DFT results

BiCu3O4 (space group #59) by r2SCAN+rVV10 → net magnetic moment 0.00 μB per atom
SnP2S6 (space group #146) by r2SCAN meta-GGA → shear modulus 12 GPa, Young's modulus 30 GPa
Th3AuAsSe(011) slab (space group #44) by r2SCAN+rVV10 → surface energy 1.40 J/m²
LaYGa2O6 (space group #26) by r2SCAN meta-GGA → net magnetic moment 0.00 μB per atom
Y2Ni2S5 (space group #63) by r2SCAN+rVV10 → formation energy -1.45 eV per atom
Al2SnAs2 (space group P3m1) by r2SCAN+rVV10 → volume 23.8 Å³ per atom
GdBi3O6 (space group P-1) by r2SCAN+rVV10 → volume 17.1 Å³ per atom
V6Si4O13F2 (space group #2) by r2SCAN+rVV10 → volume 11.3 Å³ per atom
ZnFeAuSe3 (space group #29) by r2SCAN+rVV10 → largest atomic moment 3.49 μB, magnetisation 0.00 T, lead of parallel spins over the best other order -240 meV per magnetic atom
RbFeO2 (space group Pbca) by r2SCAN+U → largest atomic moment 3.67 μB, magnetisation 0.00 T, lead of parallel spins over the best other order -327 meV per magnetic atom [experiment: ordered moment 3.925 μB (for Fe, neutron powder diffraction)]
BaSnMoO6 (space group #131) by r2SCAN meta-GGA → volume 14.1 Å³ per atom
V2GaSn (space group #139) by r2SCAN meta-GGA → net magnetic moment 0.00 μB per atom
triiron silicide(210) slab (space group #223) by r2SCAN meta-GGA → work function 4.44 eV
TlNdTe2(0001) slab (space group #166) by r2SCAN+rVV10 (remark: 4f levels left out) → ionization potential 4.04 eV
Pb2RhOsO6 (space group C2/m) by r2SCAN meta-GGA → shear modulus 60 GPa, Young's modulus 161 GPa
Ge2MoO7 (space group #14) by r2SCAN+rVV10 → formation energy -1.87 eV per atom
NiZrN2 (space group #166) by r2SCAN meta-GGA → volume 10.6 Å³ per atom
Li6LaAs3 (space group P2/c) by r2SCAN meta-GGA → density 3.71 g/cm³, cohesive energy 3.18 eV/atom
Co3Mn4SiO13(OH)3 (space group #1) by r2SCAN+rVV10 → bulk modulus 228 GPa
Ra3SrSi2O8 (space group #164) by r2SCAN meta-GGA → formation energy -3.18 eV per atom
TiSi2O5 (space group #1) by r2SCAN+U → formation energy -2.97 eV per atom
Mn4Pt3Al4 (space group #123) by r2SCAN meta-GGA → net magnetic moment 0.00 μB per atom
Zr3Co3GaGe2 (space group P-62m), (11-21) surface by r2SCAN meta-GGA → surface energy 1.85 J/m²
ordered Sc0.75Al0.25N (space group #31) by r2SCAN meta-GGA → density 3.94 g/cm³, energy above competing phases 147 meV/atom, cohesive energy 6.25 eV/atom
Fe4CoPt2Ga (space group #123) by r2SCAN meta-GGA → net magnetic moment 1.75 μB per atom
Nb2Fe3Ru (space group #194) by r2SCAN meta-GGA → shear modulus 69 GPa, Young's modulus 184 GPa
In2AlO4 (space group #11) by r2SCAN meta-GGA → density 5.94 g/cm³, energy above competing phases 50 meV/atom, cohesive energy 5.06 eV/atom
Mg2Cr2S5 (space group #10) by r2SCAN+rVV10 → formation energy -1.33 eV per atom
MnV5N3 (space group Cm), double counting: following, bands: pbesol, kelvin: 600 by PBEsol+DMFT at 600 K, paramagnetic → paramagnet's gap by DMFT 0.0 eV, lasting local moment by DMFT 1.95 μB, instantaneous local moment by DMFT 2.71 μB
scandium oxide bromide(110) slab (space group #198) by r2SCAN+D4 → surface energy 0.47 J/m²
Cs2MgNbTe4 (space group #121), double counting: fixed, bands: pbesol, kelvin: 600 by PBEsol+DMFT at 600 K with a fixed double counting, paramagnetic → paramagnet's gap by DMFT 0.0 eV, mass enhancement by DMFT 1.69, electronic heat capacity coefficient γ by DMFT, per formula unit 23.4 mJ/(mol K²), paramagnet's largest lasting local moment along one axis by DMFT 0.90 μB, largest instantaneous local moment along one axis by DMFT 1.87 μB
PbMnZrO5 (space group P3m1) by r2SCAN+U+rVV10 → volume 11.9 Å³ per atom